chalcopyrite CuGaTe2, gold substituting for gallium, 1 out of 8
functional: DFT-r2SCAN
cell length a: 6.012 Å
unit-cell edge length c: 12.10 Å
average of the 4 shortest interatomic distances from the doping site: 2.697 Å
atomic volume change ΔΩ/Ω_0: -0.044 %

Pt3Al [P4/mbm], Ag substituting for Al, 1 in 8
functional: DFT-r2SCAN
cell length a: 5.481 Å
unit-cell edge length c: 7.926 Å
average of the 10 shortest interatomic distances from the doping site: 2.764 Å
atomic volume change ΔΩ/Ω_0: 0.918 %

2H-WSe2 [P63/mmc]
functional: r²SCAN+rVV10
cell length a: 3.305 Å
unit-cell edge length c: 13.17 Å
lab value: a = 3.282, c = 12.96 Å (2H hexagonal, quoted from earlier work)

Cu3AsS4 [P-43m], fluorine substituting for sulfur, 1 out of 16
functional: DFT-r2SCAN
cell length a: 5.239 Å
average of the 4 shortest interatomic distances from the doping site: 2.334 Å
atomic volume change ΔΩ/Ω_0: -1.262 %

MnNi2Al3 [P4/mmm]
functional: DFT-PBEsol
cell length a: 2.800 Å
unit-cell edge length c: 9.195 Å
D_calc: 5.836 g/cc
mean nearest-neighbor separation: 2.488 Å
minimum interatomic distance: 2.471 Å

Fe4Co3 [I4/mmm]
functional: DFT-PBEsol
cell length a: 2.801 Å
unit-cell edge length c: 19.66 Å

HfTaS2Se2 [P3m1]
functional: r²SCAN+D3(BJ)
cell length a: 3.559 Å
unit-cell edge length c: 12.12 Å

Hg4BeSTe4 [Cm]
functional: DFT-r2SCAN
remark: doubtful: the k-mesh, or the interpolation on it, may be too coarse
cell length a: 7.635 Å
unit-cell edge length c: 18.43 Å

ordered Mg0.5Cd0.5Te [Pmc21], selenium substituting for tellurium (site 1 of 2), doped with 3.12% selenium
functional: DFT-HSE06
cell length a: 4.600 Å
lattice parameter b: 7.945 Å
unit-cell edge length c: 7.511 Å
average of the 4 shortest interatomic distances from the doping site: 2.659 Å
atomic volume change ΔΩ/Ω_0: -0.715 %

Mg3ZnO4 [C2/c], Li substituting for Mg (site 2 of 2), 1 in 12
functional: DFT-r2SCAN
cell length a: 10.33 Å
lattice parameter b: 5.935 Å
unit-cell edge length c: 5.177 Å
average of the 6 shortest interatomic distances from the doping site: 2.152 Å
atomic volume change ΔΩ/Ω_0: -0.728 %

Mo4Cr3 [I4/mmm], iron substituting for chromium (8-fold site), 1 out of 15
functional: DFT-r2SCAN
cell length a: 3.033 Å
unit-cell edge length c: 21.18 Å
average of the 8 shortest interatomic distances from the doping site: 2.624 Å
atomic volume change ΔΩ/Ω_0: 0.090 %

LiNbO3-type MgTiO3
functional: DFT-r2SCAN
cell length a: 5.069 Å
unit-cell edge length c: 13.74 Å
lab value: a = 5.077, c = 13.716 Å (LiNbO3-type, quenched from 21 GPa and 1600 °C, measured at ambient pressure, powder X-ray diffraction)

Mg2CdSe3 [Cc]
functional: DFT-HSE06
cell length a: 7.365 Å
lattice parameter b: 12.76 Å
unit-cell edge length c: 7.372 Å
D_calc: 4.049 g/cc
mean nearest-neighbor separation: 2.589 Å
cell angle beta (conventional cell): 109.5 deg

MgZrRuRh [F-43m], Fe substituting for Rh, 1 in 8
functional: DFT-PBEsol
cell length a: 6.311 Å
average of the 8 shortest interatomic distances from the doping site: 2.729 Å
atomic volume change ΔΩ/Ω_0: -0.267 %

InGaSb2 [Pm], Si substituting for Sb (site 5 of 6), 1 in 12
functional: DFT-r2SCAN
cell length a: 7.703 Å
lattice parameter b: 4.442 Å
unit-cell edge length c: 10.95 Å
average of the 4 shortest interatomic distances from the doping site: 2.534 Å
atomic volume change ΔΩ/Ω_0: -2.478 %

In6PSb5 [Cm]
functional: DFT-r2SCAN
cell length a: 15.12 Å
lattice parameter b: 4.561 Å
unit-cell edge length c: 12.89 Å